PET-OMat-S (machine-learned potential) run on Al2Ga2AsPSb2 (space group Pm) finished: formation energy = -0.24 eV/atom
PET-OMAD-S (machine-learned potential) run on InAlNSb (space group P3m1) finished: formation energy = -0.01 eV/atom
PBE run on GaAl (space group R-3m) (remark: doubtful: it includes the strain energy of another functional's geometry) finished: formation energy = 0.04 eV/atom
MACE-MPA-0 (machine-learned potential) run on In3GaScAlN6 (space group Cm) finished: formation energy = -0.54 eV/atom
PET-OMAD-S (machine-learned potential) run on InGa3AlP2As3 (space group Cm) finished: formation energy = -0.33 eV/atom
PBE+D3 run on InAl3O6 (space group R3) (remark: doubtful: it includes the strain energy of another functional's geometry) finished: formation energy = -2.79 eV/atom
LDA run on α-quartz GeO2 (space group P3221) (remark: doubtful: it includes the strain energy of another functional's geometry) finished: formation energy = -1.88 eV/atom; vs experimental value: formation enthalpy = -132.58 kcal/mol (hexagonal, 298 K, fluorine bomb calorimetry)
PBEsol run on Ba2SrPbF4Cl2I2 (space group Pm) finished: formation energy = -2.79 eV/atom
PBE run on Mg4Cd2P2ICl5 (space group I4/mmm) finished: formation energy = -1.04 eV/atom
PBE+D3(BJ) run on TiMoS4 (space group Pm), isolated sheet, 1 monolayer finished: formation energy = -0.98 eV/atom
SCAN run on TaAs (space group I41md) (remark: doubtful: it includes the strain energy of another functional's geometry) finished: formation energy = -0.55 eV/atom
PBEsol+D3(BJ) run on GeSiO4 (space group I41md) (remark: doubtful: it includes the strain energy of another functional's geometry) finished: formation energy = -2.27 eV/atom
MACE-MPA-0 (machine-learned potential) run on SnGeSi6O16 (space group C2) finished: formation energy = -2.64 eV/atom
PBE run on Cd2Zn2SeTe3 (space group Pmm2) finished: formation energy = -0.49 eV/atom
LDA run on ScGe2SbSe5 (space group P3m1) (remark: doubtful: it includes the strain energy of another functional's geometry) finished: formation energy = -0.59 eV/atom
PBEsol run on Pt3Ag2 (space group C2/m) finished: formation energy = 0.05 eV/atom
PBE+D3(BJ) run on Mn2FeO6 (space group Cmce) (remark: not the ground state) finished: formation energy = -1.46 eV/atom
PBEsol run on TaNb2WO8 (space group P-1) finished: formation energy = -2.44 eV/atom
PBEsol run on VNbO4 (space group Imm2) (remark: doubtful: it includes the strain energy of another functional's geometry) finished: formation energy = -2.49 eV/atom
PET-OMat-S (machine-learned potential) run on Ti3Al2N5 (space group C2/m) finished: formation energy = -1.48 eV/atom
PBE+D3(BJ) run on Cd3Mg3Zn2S5Se3 (space group Cm) (remark: doubtful: it includes the strain energy of another functional's geometry) finished: formation energy = -0.93 eV/atom
r2SCAN run on ZnRh2O4 (space group Fd-3m) (remark: doubtful: it includes the strain energy of another functional's geometry) finished: formation energy = -1.17 eV/atom
SevenNet-0 (machine-learned potential) run on CdHgS2 (space group R3m) finished: formation energy = -0.38 eV/atom
WC run on Pb3GeSn2 (space group P3m1) (remark: doubtful: it includes the strain energy of another functional's geometry) finished: formation energy = 0.23 eV/atom
PBEsol run on B2 NiAl (remark: doubtful: it includes the strain energy of another functional's geometry) finished: formation energy = -0.68 eV/atom; vs experimental value: formation enthalpy = -133 kJ/mol, or -0.687 eV per atom (give or take 0.018, at room temperature, by solution calorimetry)
PBE run on InGaAl2P4 (space group Pm) finished: formation energy = -0.46 eV/atom
PBE run on LaOBiSe2, sheet finished: formation energy = -1.73 eV/atom
r2SCAN+rVV10 run on rutile (TiO2) (remark: doubtful: it includes the strain energy of another functional's geometry) finished: formation energy = -3.42 eV/atom; vs experimental value: formation enthalpy = -945 kJ/mol (rutile, 298 K)
PBE run on CdZn3O4 (space group Cm) finished: formation energy = -1.29 eV/atom
PET-OMat-S (machine-learned potential) run on In3Al2P3As2 (space group Cm) finished: formation energy = -0.35 eV/atom
PBE run on FeCoNiAl (space group P4mm) (remark: doubtful: it includes the strain energy of another functional's geometry) finished: formation energy = -0.29 eV/atom
PBEsol run on ScYO3 (space group R32) finished: formation energy = -3.58 eV/atom